Calculated properties

| Crystal | Space group | System | observed | Theory | Calculated Eg [eV] |
|---|---|---|---|---|---|
| LaNaFr2Cl6 | P-3m1, trigonal | - | - | r2SCAN0 | 7.2 |
| BiLu3O6 | R-3, rhombohedral | - | - | r²SCAN | 3.1 |
| Ga3Ir3MoTi2 | R-3c, rhombohedral | - | - | PBE | 0.0 |
| Al2LiKS4 | I-4, tetragonal | - | - | r²SCAN | 4.1 |
| AgPN2 | I-42d, tetragonal | - | - | r²SCAN | 2.4 |
| BeF2 (beryllium difluoride) | I-43m, cubic | - | - | HSE06 | 10.4 |
| CrSiP2N6 | C2/c, monoclinic | - | - | r²SCAN | 0.6 |
| CaIBr | F-43m | - | - | HSE06 | 5.0 |
| Li2BeH4 (lithium tetrahydridoberyllate) | R-3, rhombohedral | - | - | DD-RSH-CAM | 8.2 |
| AgAlS2 (silver thioaluminate) | R-3m, rhombohedral | - | AgAlS2 (chalcopyrite, I-42d): band gap = 3.13 eV | HSE06 | 1.9 |
| Sn3CaI8 | R-3m, rhombohedral | - | - | HSE06 | 2.5 |
| SO2 (sulfurous anhydride) | Aea2, orthorhombic | - | - | HSE06 | 4.1 |
| Al2MgSe4 | R-3m, rhombohedral | - | - | HSEsol | 2.1 |
| ThGeS3 | Pnma, orthorhombic | - | - | HSE06 | 2.3 |
| Li2TiO3 | C2/c | - | - | GW (G₀W₀@r2SCAN) | 4.5 |
| rhombohedral dibismuth tritelluride | R-3m, rhombohedral | - | band gap = 0.13 eV (298 K) | HSE06 | 0.9 |
| Cu3Sr | R-3m, rhombohedral | non-spin-polarized | - | r²SCAN | 0.0 |
| wurtzite MnO | P63mc | - | MnO (Fm-3m): band gap = 3.6 eV | PBE0 | 2.7 |
| SnRb | C2/c, monoclinic | - | - | PBE | 0.7 |
| HgCdP4N8 | P-4 | - | - | r²SCAN | 2.9 |
| ordered In0.5Al0.5As | Pmc21, orthorhombic | - | - | HSE06 | 1.6 |
| delafossite LuAgO2 | R-3m | - | - | HSE06 | 3.5 |
| AgZrSc2 | P4/mmm, tetragonal | - | - | r²SCAN | 0.0 |
| Ca5SiSb2 | P-3m1, trigonal | - | - | HSE06 | 0.9 |